KSrCO3F [P-6m2]
functional: r2SCAN meta-GGA
density ρ: 3.032 g/cc
mean NN distance: 1.832 angstrom
a-axis length: 5.252 angstrom
length of lattice vector c: 4.716 angstrom
⟨dNN⟩ (Sr site, 2-fold coordination): 2.358 angstrom
observed: a = 5.26, c = 4.696 Å (293 K, diffraction)

Ca2KRbF6 [Fm-3m], +2% strain applied along the [001] axis
functional: HSE06@PBE
computed bandgap: 8.48 eV

famatinite Cu3SbS4, (001) plane strained biaxially by +1%
functional: DFT (PBEsol)
atomic volume: 19.1 A^3/atom
observed: unstrained Cu3SbS4 (I-42m): volume = 19.55 Å³/atom (diffraction)

monoclinic sodium carbonate, +1% strain applied along the [001] axis
functional: mBJ
remark: doubtful
hole effective mass (harmonic mean over directions): 4.227 m0

GaInS2 [P-6m2]
functional: PBE+D3(BJ)
effective mass of electrons: 0.16 m0

NiCo2RuSi8 [P2/m], (100) plane strained biaxially by -2.4%
functional: SevenNet-l3i5 (machine-learned potential)
atomic volume: 13.3 A^3/atom

SnTaHfS6 [P3m1], at p = 3 GPa
functional: PBE+D3(BJ)
a-axis length: 3.491 angstrom
length of lattice vector c: 16.62 angstrom
density ρ: 6.346 g/cc
mean NN distance: 2.508 angstrom
shortest Hf–neighbor distance in the first coordination shell: 2.507 angstrom
maximum first-shell Hf–neighbour separation r_max: 2.509 angstrom

PbCuPt2 [Fm-3m]
functional: PET-MAD-S 1.6 (machine-learned potential)
remark: without LO-TO splitting
maximum zone-center phonon frequency (no LO-TO splitting): 131 cm-1

zinc selenide (ZnSe) [P4/nmm], (001) plane strained biaxially by +1.5%
functional: PBE+D3(BJ)
ε(0): 13.5
observed: unstrained ZnSe (zincblende, F-43m): static permittivity = 9.2

Cu2BaPBr [I4mm]
functional: DFT (PBE)
computed bandgap: 0.17 eV

AlGa5As6 [Cm], (001) plane strained biaxially by +1.5%
functional: DFT (PBE)
a-axis length: 7.162 angstrom
b: 12.41 angstrom
length of lattice vector c: 7.025 angstrom
density ρ: 4.667 g/cc
mean NN distance: 2.496 angstrom
shortest Al–neighbor distance in the first coordination shell: 2.485 angstrom

NiCoFe6 [Amm2]
functional: SCAN
remark: doubtful: it includes the strain energy of another functional's geometry
E_form: -0.12 eV per atom

lanthanum disilicide (LaSi2) [I4/mmm]
functional: DFT (PBEsol)
density of states within about 0.2 eV of the Fermi energy: 0.490 states/eV per atom
Fermi-surface average of vF: 6.375 10⁵ m/s

LaKTe2 [R-3m], +3% [1-100] uniaxial strain, lateral dimensions fixed
functional: HSE06@PBE
computed lowest direct bandgap: 2.922 eV

Sb2S3 [R-3m], +2.4% biaxial strain in the (0001) plane
functional: DFT (PBE)
remark: doubtful: the gap is so narrow that the bands may be crossed or inverted
computed bandgap: 0.10 eV
observed: unstrained Sb2S3 (Pnma): band gap = 1.62 eV

In3PAsSb [P3m1]
functional: PET-OMat-S (machine-learned potential)
compression modulus: 44 GPa

HfSi5C6 [P3m1]
functional: MACE-MPA-0 (machine-learned potential)
E_form: -0.13 eV per atom

Ba3TaTi2O9 [P4/mmm], +3.38% shear strain between [100] and [001]
functional: DFT (PBE)
remark: doubtful
density of states within about 0.4 eV of the Fermi energy: 0.196 states/eV per atom

sulfur (S) [Cmmm]
functional: r2SCAN meta-GGA
density of states within about 0.2 eV of the Fermi energy: 0.431 states/eV per atom
Fermi-surface average of vF: 15.34 10⁵ m/s

Zn3CdSe3Te [Pmm2], +1.8% [010]/[100] shear strain
functional: PET-OMAD-S+D3(BJ) (machine-learned potential)
strain-induced change in total energy: 0.351 meV per atom
shearing stress: 0.248 GPa

TiCe2O6 [P-3m1]
functional: DFT (PBE)
computed bandgap: 1.12 eV

Cu7InO4 [C2/m], (001) plane strained biaxially by -1%
functional: DFT (PBEsol)
computed lowest direct bandgap: 0.342 eV

Cr3Si [Pm-3n]
functional: DFT (PBEsol)
remark: doubtful: it includes the strain energy of another functional's geometry
E_form: -0.39 eV per atom
observed: formation enthalpy = -140 kJ/mol (298 K)

SbGaAs2 [R3m]
functional: SevenNet-0+D3(BJ) (machine-learned potential)
remark: without LO-TO splitting
maximum zone-center phonon frequency (no LO-TO splitting): 240 cm-1